DFT results

## HfO3Ta4V (space group #31)
DFT-PBE results
calculated energy gap: 0.0 eV

## GaTe2Y (space group #164)
r2SCAN+D4 results
average volume per atom: 32 Å³/atom

## CrN3U2 (space group #71)
DFT-PBE results
maximum atomic magnetic moment μ_max: 1.03 Bohr magnetons
spontaneous magnetization: 0.31 T
magnitude of the spin polarisation P at the Fermi energy: 34 %

## BaLuRu4Ge4 (space group P4/mmm)
DFT-r2SCAN results
energy relative to competing phases: 13 meV atom⁻¹
DOS at the Fermi level: 0.42 per eV per atom

## BiC3Ni (space group #166)
r2SCAN+rVV10 results
ρ: 6.57 g cm⁻³
energy relative to competing phases: 90 meV atom⁻¹
cohesive energy: 6.03 eV/atom
DOS at the Fermi level: 0.34 per eV per atom

## Ra9Pr4W11O48 (space group P-4)
DFT-r2SCAN results
remark: 4f moments left out
total magnetic moment per atom: 0.0 Bohr magnetons per atom

## Ba2FeO3 (space group Immm)
DFT-HSE06 results
average volume per atom: 17 Å³/atom

## AgBa2FeO4 (space group #123)
DFT-r2SCAN results
ΔEf: -2.1 eV/atom

## lead hafnate (space group #74)
DFT-HSE06 results
calculated minimum direct band gap: 3.32 eV
ρ: 10.35 g cm⁻³
energy relative to competing phases: 46 meV atom⁻¹
experiment: PbHfO3 (perovskite, Pbam): band gap = 3.4 eV (optical measurement)

## CoK2O3 (space group #8)
r2SCAN+rVV10 results
ρ: 2.93 g cm⁻³
cohesive energy: 4.04 eV/atom

## YAgOSe (space group P4/nmm)
a Pourbaix diagram (r2SCAN, with tabulated energies of ions and oxides) results
peak proportion of atoms other than oxygen and hydrogen passing into solution or the gas phase in the −0.7 to 0.7 V window at pH 7: 67 %
volume of oxygen-bearing solid products relative to the original volume at the maximum Pourbaix decomposition energy (pH 7, −0.7 to 0.7 V): 0.0
worst-case Pourbaix instability (pH = 7, E = −0.7 to 0.7 V): 0.38 eV/atom

## FeGaO4Sr (space group #10)
r2SCAN+U+rVV10 results
remark: the magnetic order is undecided
total magnetic moment per atom: 0.7 Bohr magnetons per atom

## Cl3RbV (space group #194), double counting: following, kelvin: 600
PBEsol+DMFT at 600 K, paramagnetic results
paramagnetic DFT+DMFT gap: 2.7 eV
max. long-lived local moment mz (DMFT, PM phase): 2.9 Bohr magnetons
largest instantaneous local magnetic moment along one axis from DMFT: 3.02 Bohr magnetons

## 2H-tungsten sulfoselenide (space group #186)
DFT-r2SCAN results
ΔEf: -0.8 eV/atom

## O12Pb2Th5 (space group #12)
DFT-PBEsol results
average volume per atom: 16 Å³/atom

## O8RbW2Y (space group #15)
DFT-HSE06 results
average volume per atom: 13 Å³/atom